With r2SCAN, we obtain for LaFe2Al10 [Cmcm] a net magnetic moment of 0.00 μB per atom. Calculations on FeRh12Pt3 [P4/mmm] with r2SCAN yield a net magnetic moment of 0.20 μB per atom. Calculations on monoclinic Bi2FeGaO6 [Cm, No. 8] with r2SCAN+U yield a net magnetic moment of 0.00 μB per atom. With r2SCAN, we obtain for hexagonal Ce5Si3 [P63/mcm, No. 193] a net magnetic moment of 0.98 μB per atom. With r2SCAN, we obtain for tetragonal Fe4Al3Si [P4/mmm, No. 123] a net magnetic moment of 0.00 μB per atom. Calculations on CaFePdGe2 [I-4m2] with r2SCAN yield a net magnetic moment of 0.00 μB per atom. Calculations on orthorhombic CaYSi2 [Cmcm, No. 63] with r2SCAN yield a net magnetic moment of 0.00 μB per atom. With r2SCAN, we obtain for monoclinic PuB4O8 [C2/c, No. 15] a net magnetic moment of 0.31 μB per atom. With r2SCAN+U, we obtain for orthorhombic GdNiO3 a net magnetic moment of 1.60 μB per atom. In experiments on it, the saturation moment per atom is 1.5 μB (powder, in a saturating field, 2 K, magnetization to 14 T). With r2SCAN, we obtain for cubic CuNiCo4Se8 [F-43m, No. 216] a net magnetic moment of 0.00 μB per atom. With r2SCAN, we obtain for monoclinic Fe3ZnSb8 [P2/m, No. 10] a net magnetic moment of 0.06 μB per atom. Calculations on Co3Pd5 [Cmmm] with r2SCAN yield a net magnetic moment of 0.96 μB per atom. Calculations on hexagonal Hf3Zr3FeTe2 [P-62m, No. 189] with r2SCAN yield a net magnetic moment of 0.16 μB per atom. With r2SCAN, we obtain for AlMo4S8 [F-43m] a net magnetic moment of 0.08 μB per atom. With r2SCAN, we obtain for tetragonal La2MnPd3As4 [P-4m2, No. 115] a net magnetic moment of 0.00 μB per atom. With r2SCAN, we obtain for tetragonal Sr2Rh4Sb3As [P-4m2, No. 115] a net magnetic moment of 0.00 μB per atom. With r2SCAN+U, we obtain for FeTiIrO6 [P-31c] a net magnetic moment of 0.33 μB per atom. Calculations on NaFeVTe3 [P21/m] with r2SCAN yield a net magnetic moment of 0.27 μB per atom. Calculations on monoclinic Ca2Gd2NiMnO8 [Cm, No. 8] with r2SCAN+U yield a net magnetic moment of 0.36 μB per atom. Calculations on Ti2VAl2 [Amm2] with r2SCAN yield a net magnetic moment of 0.00 μB per atom. With r2SCAN, we obtain for orthorhombic MoCrNiIr [Pmmm, No. 47] a net magnetic moment of 0.24 μB per atom. Calculations on antiperovskite Co3GaN with r2SCAN yield a net magnetic moment of 0.65 μB per atom. Calculations on orthorhombic ScCoIr [Imma, No. 74] with r2SCAN yield a net magnetic moment of 0.58 μB per atom. Calculations on MgMnAl9 [P63/mmc] with r2SCAN yield a net magnetic moment of 0.18 μB per atom. Calculations on YMgNi4 [F-43m] with r2SCAN yield a net magnetic moment of 0.08 μB per atom. Calculations on Ti2VCo3 [P-3m1] with r2SCAN yield a net magnetic moment of 0.67 μB per atom. Calculations on Y2Co2Sn [Cmmm] with r2SCAN yield a net magnetic moment of 0.00 μB per atom. With r2SCAN, we obtain for monoclinic MnCo3As4 [P2/m, No. 10] a net magnetic moment of 0.72 μB per atom. Calculations on orthorhombic La4AuGe [Pnma, No. 62] with r2SCAN yield a net magnetic moment of 0.19 μB per atom. With r2SCAN+U, we obtain for CuNi3O6 [Cmmm] a net magnetic moment of 0.10 μB per atom. Calculations on monoclinic KYb(C2O4)2·4H2O [C2/c, No. 15] with r2SCAN+rVV10 yield a net magnetic moment of 0.00 μB per atom. With r2SCAN+U, we obtain for triclinic TlMn2SnO6 [P1, No. 1] a net magnetic moment of 0.00 μB per atom.